crystal; space group; system; functional; remark; cell volume per atom [Å3/atom]; observed
CrNi₅; #65; -; HSE; doubtful; 11.8; -
Sn₃Se₄Te₂; #156; -; r2SCAN+D3(BJ); -; 28.3; -
ordered Cs₀.₇₅Rb₀.₂₅Br; #65; -; PET-OMat-S (machine-learned potential); -; 48.8; -
Ba₂SrAs₂; #164; -; GGA-PBEsol; -; 35.1; -
ordered Sr₂Zn₀.₅Mg₀.₅; #123; -; SG4; -; 38.6; -
Hf₆Sc₂In; #71; -; MACE-MPA-0 (machine-learned potential); -; 22.3; -
ordered Sn₀.₅Si₀.₅O₂; #82; -1.2% uniaxial strain along [100]; HSE; -; 18.3; -
Cu₄Zn₂Sn₂SeS₇; #6; -; r2SCAN0; -; 20.3; -
NbAsS; #71; -3% uniaxial strain along [001]; GGA-PBEsol; -; 16.9; -
AgAlS2; P3m1; -1.5% biaxial strain in the (0001) plane; PET-MAD-S 1.6 (machine-learned potential); -; 18.0; unstrained AgAlS2 (P3m1): volume 18.14 Å³/atom (diffraction)
Al2CTe; I-42d; -; r²SCAN; -; 18.7; -
CsKNa₂Te₂; #99; +2.4% biaxial strain in the (110) plane; r²SCAN; -; 39.5; -
ordered Al₀.₅In₀.₅P; #8; -; GGA-PBEsol; -; 22.7; -
WGeSi; #107; -; BEEF-vdW; -; 14.5; -
GeAsSe; #52; -; PET-OMat-S+D3(BJ) (machine-learned potential); -; 25.3; volume 24.94 Å³/atom (diffraction)
CdMgSTe; Pmm2; -; TPSS; -; 29.4; -
BiGaO₃; #26; -; HSE; -; 12.9; -
ZrN; P63/mmc; -; LDA; -; 11.5; ZrN (Fm-3m): volume 11.99 Å³/atom (diffraction)
MgNi2Sb; Fm-3m; -; OFR2; -; 14.1; volume 13.84 Å³/atom (diffraction)
Ti6WMoC4; R3m; -; r²SCAN; -; 12.9; -
FeP; #63; -; PET-MAD-S 1.6 (machine-learned potential); -; 11.0; FeP (Pna21): volume 11.65 Å³/atom (diffraction)
In3BSbPAs2; Cm; -; HISS; -; 24.5; -
TaIr; #123; +1% uniaxial strain along [100]; GGA-PBEsol; -; 15.7; unstrained TaIr (Pmma): volume 15.47 Å³/atom (diffraction)
In₂PbGeTe₂; #8; +3% biaxial strain in the (001) plane; r2SCAN+rVV10; -; 35.8; -
Zr₂BS MAX phase; -; -; r²SCAN; -; 16.5; -
Pt₂NiAl₃; #160; +0.5% biaxial strain in the (11-20) plane; r²SCAN; -; 16.5; -
BaO; #194; at 4 GPa; r²SCAN; -; 23.4; -
TiNb2N3; P63/mmc; -; GGA-PBEsol; -; 10.1; -
KNbO₃; #38; -; WC; -; 12.8; volume 12.94 Å³/atom (diffraction)
Co2FeSi; Fm-3m; +1.5% biaxial strain in the (001) plane; GGA-PBEsol; -; 10.8; -
MgIn₄As₄Se; #160; -; HSE; -; 28.2; -
Zn₂Cd₄SeTe₅; #156; -3% biaxial strain in the (0001) plane; HSE; -; 30.9; -